| Formula | Symmetry | Case | Method | Calculated minimum vertical band gap [eV] | measured |
|---|---|---|---|---|---|
| N2OSi2 | I4/mmm | pressurized to 4.5 GPa | PBEsol | 1.954 | - |
| ordered Ge0.5Si0.5C | R3m | biaxially strained by -1% in the (11-20) plane | GLLB-SC | 3.685 | - |
| AlLaO6PbTi | F-43m | +3% [001] uniaxial strain, lateral dimensions fixed | HSEsol | 4.152 | - |
| Sr2ZrTiO6 | P4/mmm | at 15 GPa | LDA | 2.580 | - |
| Te2W | - | ultrathin sheet | r2SCAN | 1.168 | - |
| ilmenite-type MgGeO3 | R-3 | - | PBE | 3.406 | MgGeO3 (Pbca): optical gap 5.68 eV (polycrystal, 295 K, diffuse reflectance) |
| AsBiSe2Te | R3m | - | HSE06 | 0.760 | - |
| AlN | F-43m | -1.6% biaxial strain in the (110) plane | r2SCAN | 4.850 | AlN (F-43m): smallest direct gap 5.93 eV (film, spectroscopic ellipsometry) |
| In2AsSb | P-4m2 | - | HSE06 | 0.226 | InAs0.50Sb0.50 (alloy, zinc blende, F-43m): band gap 0.11 eV (film, 5 K, magneto-infrared transmission) |
| BiCa2NbO6 | I4/m | cell parameters taken from Ca2BiVO6 | PBE | 1.894 | - |
| Bi2InS6Sb | - | ultrathin sheet | r2SCAN | 1.610 | - |
| CuRbTe | P4/nmm | biaxially strained by +0.5% in the (001) plane | HSE06 | 1.202 | - |
| Cl2Cs2F4Si | I4/mmm | biaxially strained by -0.5% in the (110) plane | rSCAN | 6.086 | - |
| 1T-HfS2 | P-3m1 | - | GW (G₀W₀@PBE) | 2.849 | - |
| Rb2VNbO6 | Fm-3m | - | GW (G₀W₀@PBE) | 1.146 | - |
| F5LiO3Zn5 | R3m | - | HSE06@PBE | 3.799 | - |